First-principles data

We ran rev-vdW-DF2 on Al$_2$NP (Pmma) (remark: doubtful: the cells may differ in a second way, such as a distortion that only some of them made, so their differences needn't come from the stated change) and found that its volume is 14 Å³ per atom.
When YNbSe$_4$ (C2/c) (+2.25% biaxial strain in the (100) plane) is calculated with GGA-PBEsol, the volume is 24 Å³ per atom.
We ran GGA-PBEsol on LiS (dilithium disulfide) (P6$_3$/mmc) and found that its volume is 16 Å³ per atom.
We ran PET-OMat-S+D3(BJ) (machine-learned potential) on PbCdF$_4$ (P4/mmm) (at 10 GPa) and found that its volume is 14 Å³ per atom.
We ran r²SCAN on Sc$_2$Cu$_6$Ge (C2/m) and found that its volume is 14 Å³ per atom.
When Sc$_2$TiIn (P4/mmm) is calculated with LDA, the volume is 20 Å³ per atom.
When rock salt lanthanum mononitride (at 6 GPa) is calculated with vdW-DF3-opt2, the volume is 18 Å³ per atom. Measurements on LaN (Fm-3m) at ambient pressure find a volume of 18.62 Å³/atom (diffraction).
We ran PET-OMat-S (machine-learned potential) on TiWNiAl$_5$ (P2) and found that its volume is 15 Å³ per atom.
We ran MACE-MPA-0 (machine-learned potential) on Mg$_3$Hg$_5$S$_8$ (R3m) and found that its volume is 26 Å³ per atom.
When HfCo6Sn (P4/mmm) is calculated with mBEEF (remark: doubtful), the volume is 13 Å³ per atom.
When Ta$_9$Cu (Cmmm) (at 3 GPa) is calculated with EAM (force field), the volume is 17 Å³ per atom.
When C$_{54}$H$_{58}$Ge$_2$ (P$\bar{1}$) is calculated with PET-OMAD-S+D3(BJ) (machine-learned potential), the volume is 9 Å³ per atom.
We ran MACE-MPA-0 (machine-learned potential) on Gd2CoAl4Si2 (I4/mmm) and found that its volume is 18 Å³ per atom.
We ran HSE06+D3 on C$_{16}$H$_{24}$Br$_4$CuN$_2$ (C2) and found that its volume is 11 Å³ per atom.
We ran rVV10 on Ti$_2$Se$_3$ (R$\bar{3}$m) (+1% uniaxial strain along [11-20]) and found that its volume is 21 Å³ per atom.
When Ti$_2$NbTe$_4$ (C2/m) is calculated with PET-OMat-S (machine-learned potential), the volume is 24 Å³ per atom.